Relaxed structures from a DFT study of InSb (F-43m) with Te on 3.12% of the Sb sites (4.5×10²⁰ cm⁻³); periodic array of neutral dopants, at the undoped r2SCAN+rVV10 lattice

They can include metastable forms, forms that only their symmetry keeps from distorting, and reference structures, such as a clean host or a free molecule. Many lattices were held, and may come from another functional.

A doped cell (32 In, 31 Sb and 1 Te atoms), relaxed in r2SCAN on the undoped crystal's lattice:
64
Lattice="13.0415 0 0 0 13.0415 0 0 0 13.0415" pbc="T T T"
In 3.256 3.266 0.003
In 0.003 6.523 0
In 6.519 6.522 0
In 3.263 9.779 -0.001
In 9.775 9.785 0.004
In 6.52 13.039 0.002
Sb 1.635 1.609 1.627
Sb 8.145 1.649 1.627
Sb 4.887 4.894 1.628
Sb 11.393 4.899 1.626
Sb 1.634 8.148 1.628
Sb 8.148 8.154 1.629
Sb 4.894 11.408 1.628
Sb 11.433 11.408 1.628
In 0.06 3.321 3.206
In 9.726 12.984 3.21
In 6.504 3.26 3.259
In 3.263 6.522 3.259
In 9.781 6.538 3.261
In 0.004 9.766 3.259
In 6.52 9.781 3.259
In 3.275 13.039 3.259
Sb 4.888 1.632 4.892
Te 11.403 1.642 4.906
Sb 1.639 4.901 4.914
Sb 8.135 4.906 4.869
Sb 4.885 8.158 4.892
Sb 11.411 8.154 4.892
Sb 1.633 11.41 4.872
Sb 8.143 11.405 4.915
In 6.503 0 6.522
In 3.276 3.265 6.526
In 6.513 6.529 6.523
In 13.04 6.537 6.523
In 3.256 9.785 6.525
In 9.778 9.767 6.527
In 9.703 3.337 6.597
In 0.057 12.986 6.586
Sb 8.135 1.61 8.166
Sb 1.639 1.652 8.162
Sb 4.895 4.895 8.156
Sb 11.43 4.905 8.166
Sb 8.148 8.147 8.156
Sb 1.631 8.154 8.155
Sb 4.886 11.409 8.155
Sb 11.39 11.405 8.163
In 9.78 0.001 9.8
In 0 3.262 9.797
In 6.512 3.262 9.791
In 3.262 6.523 9.783
In 9.779 6.529 9.793
In 0.004 9.78 9.785
In 6.518 9.78 9.783
In 3.263 13.039 9.786
Sb 4.886 1.631 11.42
Sb 11.411 1.632 11.415
Sb 1.631 4.894 11.414
Sb 8.148 4.893 11.412
Sb 4.891 8.151 11.412
Sb 11.412 8.157 11.42
Sb 1.633 11.409 11.411
Sb 8.147 11.41 11.415
In 9.778 3.264 13.032
In 0.001 13.04 13.028
